{"formula": "elpasolite Rb2NaAlF6", "case": "substitutional lead on the aluminum site (Pb_Al), 1 in 4", "xc": "AM05", "remark": "doubtful: it includes the strain energy of another functional's geometry", "energy of substitution [eV]": 7.1}
{"formula": "MgY3Rh8", "sg": "#8", "case": "neutral rhodium-site vacancy (V_Rh) (site 1 of 4), 36-atom cell", "xc": "N12", "average DOS within approximately ±0.4 eV of the Fermi level [states/eV per atom]": 0.817}
{"formula": "TaAt4", "sg": "C2/m", "case": "I substituting for At (site 3 of 3), 1 in 24", "xc": "PET-MAD-S 1.6+D3(BJ) (machine-learned potential)", "energy of substitution [eV]": -0.3}
{"formula": "GaAl3As2Sb2", "sg": "#156", "case": "(11-20) facet, 4.2 Å film", "xc": "hybrid DFT (HSE06)", "theoretical Eg^dir [eV]": 2.373}
{"formula": "CaPt2Ga2", "sg": "P4/nmm", "case": "(100) surface, 4.1 Å film", "xc": "vdW-DF3-opt2", "remark": "doubtful", "average DOS within approximately ±0.2 eV of the Fermi level [states/eV per atom]": 0.315}
{"formula": "RbKAuSb", "sg": "P21/m", "case": "neutral Au-on-K antisite, 32-atom cell, from the pure elements", "xc": "r2SCAN+D4", "formation energy E_f [eV]": 1.0}
{"formula": "V2WFe4Ga", "sg": "#47", "xc": "DFT (LDA)", "remark": "doubtful: the run may have ended in a false, metastable or unconverged electronic or spin state", "net magnetization [μB per atom]": 0.0}
{"formula": "ScCr2AlO6", "sg": "#146", "case": "neutral native scandium interstitial (Sc_i), 40-atom cell", "xc": "MGGAC", "total magnetization of the cell [μ_B]": 20.99, "maximum local spin moment [μ_B]": 2.715}
{"formula": "Cs2NbSBr5", "sg": "I4mm", "case": "neutral Br vacancy (site 1 of 2), 36-atom cell", "xc": "DFT (r2SCAN)", "total magnetization of the cell [μ_B]": 1, "maximum local spin moment [μ_B]": 0.474}
{"formula": "AgCrTiS4", "sg": "#24", "case": "substitutional tellurium on the sulfur site (Te_S) (next to 1 Ag, 2 Cr and 1 Ti), 1 in 16", "xc": "DFT (r2SCAN)", "total magnetization of the cell [μ_B]": 12, "maximum local spin moment [μ_B]": 2.918}
{"formula": "MgScCu2", "case": "(10-10) film, about 11 Å thick (on the ordered crystal's own axes), with Ag for the outermost Cu", "xc": "hybrid DFT (HSE06)", "average DOS within approximately ±0.2 eV of the Fermi level [states/eV per atom]": 0.519}
{"formula": "Ca2SiTe4", "sg": "#65", "xc": "PET-OMat-S (machine-learned potential)", "volume [Å³ per atom]": 35}
{"formula": "Zn4Si4Bi6SbP", "sg": "#1", "xc": "PET-OMat-S+D3(BJ) (machine-learned potential)", "ΔEf [eV/atom]": 0.2}
{"formula": "1T-hafnium disulphide", "sg": "#164", "lab value": "band gap = 2.0 eV (1T layered)", "xc": "GLLB-SC", "theoretical maximum bandgap in the neighbourhood of the Fermi energy [eV]": 2.109, "theoretical energy gap between occupied and unoccupied states [eV]": 2.109}
{"formula": "Ba2LaTaO6", "sg": "#148", "case": "substitutional selenium on the oxygen site (Se_O), 1 in 18", "xc": "DFT-PBEsol", "energy of substitution [eV]": 3.5}
{"formula": "Rb2PdO2", "sg": "#36", "case": "(010) facet, 11.2 Å film", "xc": "r2SCAN+D3(BJ)", "ionization potential [eV]": 1.9}
{"formula": "Ga2NP", "case": "(110) film, about 9 Å thick (on the ordered crystal's own axes), with As for the outermost P", "xc": "hybrid DFT (HSE06)", "theoretical band-gap energy [eV]": 2.3}
{"formula": "strontium orthogermanate (Sr2GeO4)", "sg": "#14", "case": "substitutional selenium on the oxygen site (Se_O) (site 1 of 4), 1 in 16", "xc": "MACE-MPA-0 (machine-learned potential)", "energy of substitution [eV]": 3.5}
{"formula": "MnPdS2", "sg": "#166", "case": "(11-20) facet, 4.7 Å film", "xc": "DFT (r2SCAN)", "E_surf [J m-2]": 0.6}
{"formula": "Sr2Ni3", "sg": "#164", "xc": "r2SCAN+rVV10", "average DOS within approximately ±0.2 eV of the Fermi level [states/eV per atom]": 0.798}
{"formula": "V5Cr3", "case": "(110) film, about 8 Å thick", "xc": "HLE17", "average DOS within approximately ±0.2 eV of the Fermi level [states/eV per atom]": 1.068}
{"formula": "TaNb2MoW12", "sg": "Fmmm", "xc": "r2SCAN+SOC", "theoretical band-gap energy [eV]": 0.0}
{"formula": "PdNi3", "sg": "#166", "case": "(11-20) facet, 7.7 Å film", "xc": "hybrid DFT (HSE06)", "average DOS within approximately ±0.2 eV of the Fermi level [states/eV per atom]": 0.194, "spin polarization P close to the Fermi level [%]": 22.39, "maximum local spin moment [μ_B]": 1.151}
{"formula": "ZrRuFeSn", "sg": "F-43m", "case": "neutral Fe-on-Sn antisite, 32-atom cell, from the pure elements", "xc": "DFT-PBEsol", "formation energy E_f [eV]": 1.9}